Compound; Space group; System; measured; Functional; Result
KFeSi3O8; P-1; -; -; r²SCAN+U; "largest atomic moment 3.84 μB; magnetisation 0.00 T; lead of parallel spins over the best other order -6 meV per magnetic atom"
SnCu2BaS4; P3_121, trigonal; -; "band gap 1.96 eV (powder); SnCu2BaS4 (trigonal, P31): density 4.574 g/cm³ (single crystal, calculated from X-ray cell)"; DFT-HSE06; "theoretical least direct gap 1.79 eV; theoretical band gap with spin-orbit coupling 1.76 eV; density 4.53 g/cm³; energy above competing phases -43 meV/atom"
Os2Re6HfScHo2; P3m1, trigonal; -; -; DFT-r2SCAN; "shear modulus 69 GPa; Young's modulus 188 GPa"
Zn2SiO4; Fd-3m; -; Zn2SiO4 (R-3): volume 12.42 Å³/atom (diffraction); DFT-r2SCAN; volume 9.6 Å³/atom
Mg2V2O7; C2/m; -; -; DFT-HSE06; theoretical least direct gap 4.18 eV
Cu4BiAg2O8; P2/c, monoclinic; -; -; DFT-r2SCAN; volume 12.7 Å³/atom
VGaO4; P3_121, trigonal; -; -; r²SCAN+U; bulk modulus 16 GPa
PdSi9; R-3m; no spin; -; DFT-r2SCAN; formation energy -0.04 eV/atom